DFT results

With SCAN, we obtain for CGe₃PbSi₂Sn (space group Pmm2) (1 + 1 superlattice) a density of states N(E) averaged over approximately EF ± 0.4 eV of 0.282 states/eV per atom. Calculations on ordered Cs₀.₅Rb₀.₅CuS₂ (space group Amm2) (3 + 3 superlattice) with PET-OMAD-S (machine-learned potential) yield a mean atomic volume of 32 A^3/atom. Calculations on 3R-MoS2 (space group R3m) with PBE+D3(BJ) yield a mean atomic volume of 17 A^3/atom. In the lab, MoS2 (R3m) shows a volume of 17.61 Å³/atom (diffraction). With MACE-MPA-0 (machine-learned potential), we obtain for FeMnNiPd (space group Pmmm) an elastic Debye temperature θD of 407.6 K. With PW91, we obtain for Au₃Li (space group P6₃/mmc) a density of states N(E) averaged over approximately EF ± 0.4 eV of 0.222 states/eV per atom. With PBE+D3(BJ), we obtain for I₂SSb₂Te (space group Pmn2₁) a mean atomic volume of 32 A^3/atom. Calculations on HfS₄Se₄Sn₃ (space group R3m) (1 + 1 superlattice) with MACE-MPA-0 (machine-learned potential) yield a GH of 20.26 GPa, a Young's modulus E in the Hill approximation of 50.06 GPa, a maximum zone-centre vibrational frequency of the computational cell of 297.6 cm^-1, a Hill-averaged Poisson ratio of 0.235, a longitudinal sound speed in the polycrystalline material of 3.348 km/s and a transverse sound velocity vt of the polycrystalline aggregate of 1.969 km/s. Calculations on strontium hydride (SrH₂) (space group Fm3̄m) with r2SCAN+D3(BJ) yield a B0 of 38 GPa. In the lab, SrH2 (P63/mmc) shows a bulk modulus of 42.4 GPa (extrapolated to zero pressure from above about 7 GPa, at room temperature, by x-ray diffraction under compression, on a powder). Calculations on GaN₃Sc₂ (space group Immm) with WC yield a conduction-band effective mass of 0.37 m_e. With DFT (LDA), we obtain for a 2D slab of Sb₂SnTe₄ (two layers, parallel, Te over a deeper Te) an electron affinity of 4.6 eV. With DFT (PBE), we obtain for CoPd₃S₂Te₂ (space group P3m1) a maximum zone-centre vibrational frequency of the computational cell of 217.1 cm^-1. Calculations on ordered NiSe₀.₅Te₀.₅ (space group P6̄m2) with DFT (PBE) yield a mean atomic volume of 17 A^3/atom. With PBE+D3(BJ), we obtain for a sheet of Sb2Se3 an ionization potential of 5.4 eV. With PET-MAD-S 1.6 (machine-learned potential), we obtain for Zr2CN (space group P-6m2) a heat of formation of -1.4 eV/atom. With DFT (PBEsol), we obtain for Ag₂CoMnO₄ (space group P3̄m1) (1 + 1 superlattice) a heat of formation of -1.0 eV/atom. Calculations on HfTiCN (space group P3m1) (3 + 3 superlattice) with MACE-MPA-0 (machine-learned potential) yield a heat of formation of -1.2 eV/atom.